{"compound": "SnCoMn2", "space_group": "F-43m, no. 216", "method": "AM05", "remark": "doubtful: the run may have ended in a false, metastable or unconverged electronic or spin state", "net magnetic moment μ [Bohr magnetons per atom]": 1.95, "lab value": "saturation moment per atom 0.745 μB (polycrystal, 5 K, SQUID)"}
{"compound": "YAg", "space_group": "Cmcm", "method": "BEEF-vdW", "compression modulus [GPa]": 60, "lab value": "YAg (Pm-3m): bulk modulus 70.1 GPa (single crystal, from measured single-crystal elastic constants)"}
{"compound": "NiCoFe", "space_group": "I4mm, no. 107", "method": "MACE-MPA-0 (machine-learned potential)", "lowest zone-center optical phonon frequency (negative if imaginary) [cm-1]": 133.9}
{"compound": "Ga2Al3CoNb3", "space_group": "P-62m, no. 189", "method": "PBEsol+SOC", "net magnetic moment μ [Bohr magnetons per atom]": 0.10}
{"compound": "NbLaMg2O6", "space_group": "R3, no. 146", "method": "SevenNet-0 (machine-learned potential)", "volume [Å3/atom]": 12.5}
{"compound": "BiLi2NaI6", "space_group": "R3, no. 146", "system": "+3% (0001) biaxial strain, out-of-plane dimension fixed", "method": "GGA-PBEsol", "εs": 14.9}
{"compound": "ordered Sn0.1Si0.9", "space_group": "Imm2, no. 44", "method": "HSE12", "volume [Å3/atom]": 21.2}
{"compound": "AlNi4ZnP", "space_group": "P4/mmm, no. 123", "method": "HSE06", "theoretical energy gap [eV]": 0.00}
{"compound": "TiYNO2", "space_group": "I212121, no. 24", "method": "GGA-PBEsol", "compression modulus [GPa]": 201}
{"compound": "Li4HCl2Br", "space_group": "P2/m, no. 10", "method": "PBEsol0", "theoretical minimum direct band gap [eV]": 5.643}
{"compound": "zinc-blende gallium antimonide", "system": "[110], [001] shear strain component = +0.75%", "method": "mBJ", "theoretical minimum direct band gap [eV]": 0.778, "lab value": "unstrained GaSb (F-43m): band gap 0.67 eV (298 K)"}
{"compound": "rock-salt lead(II) selenide", "system": "uniaxial [111] strain of -2.4%", "method": "LDA", "theoretical energy gap [eV]": 0.00, "lab value": "unstrained PbSe (halite, Fm-3m): band gap 0.27 eV"}
{"compound": "ordered LaAl0.25Ga0.75", "space_group": "Cm, no. 8", "method": "r²SCAN", "cell parameter a [Å]": 9.254, "lattice parameter b [Å]": 8.537, "unit cell dimension c [Å]": 6.221, "density [g/cc]": 5.769, "average nearest-neighbor distance [Å]": 2.934, "β (conventional cell) [°]": 112.0}
{"compound": "Al2In2PAsSb2", "space_group": "Fmm2", "system": "-1% uniaxial strain along [100]", "method": "HSE06", "maximum first-shell bond length around phosphorus [Å]": 2.584, "average Poisson strain [%]": 0.253}
{"compound": "Al3PAs2", "space_group": "Imm2", "method": "rMS-RPBEl", "remark": "doubtful", "effective mass of electrons [m_e]": 0.32}
{"compound": "WCdBa2O6", "space_group": "I4/m, no. 87", "system": "under an applied pressure of 4 GPa", "method": "GGA-PBEsol", "volume [Å3/atom]": 13.9}
{"compound": "Sn2CdO2Cl2", "space_group": "C2/m", "method": "HSE06", "theoretical energy gap [eV]": 2.91}
{"compound": "ZnBeS2", "space_group": "I-42d, no. 122", "method": "GGA-PBEsol", "εs": 8.3}
{"compound": "AgRb3Te", "space_group": "P63/m, no. 176", "method": "rev-vdW-DF2", "remark": "doubtful", "average DOS within approximately ±0.2 eV of the Fermi level [states/eV per atom]": 0.419}
{"compound": "Cu3ZnO4", "space_group": "Pmm2, no. 25", "method": "rVV10", "remark": "doubtful", "lowest zone-center optical phonon frequency (negative if imaginary) [cm-1]": 87.19}
{"compound": "Sn3ZrO8", "space_group": "Cm, no. 8", "method": "rigid-ion Morse (force field)", "volume [Å3/atom]": 14.3}
{"compound": "PdCo8", "space_group": "I4/mmm", "method": "GGA-PBEsol", "net magnetic moment μ [Bohr magnetons per atom]": 1.51}
{"compound": "In2TeS4", "space_group": "I4/m, no. 87", "method": "r²SCAN", "cell parameter a [Å]": 7.420, "unit cell dimension c [Å]": 6.797, "density [g/cc]": 4.309, "average nearest-neighbor distance [Å]": 2.529, "mean separation ⟨d⟩ between indium and its 4 closest neighbors [Å]": 2.499}
{"compound": "Rh3Ti2Y", "space_group": "P4/mmm, no. 123", "method": "WC", "remark": "doubtful", "average DOS within approximately ±0.2 eV of the Fermi level [states/eV per atom]": 0.720}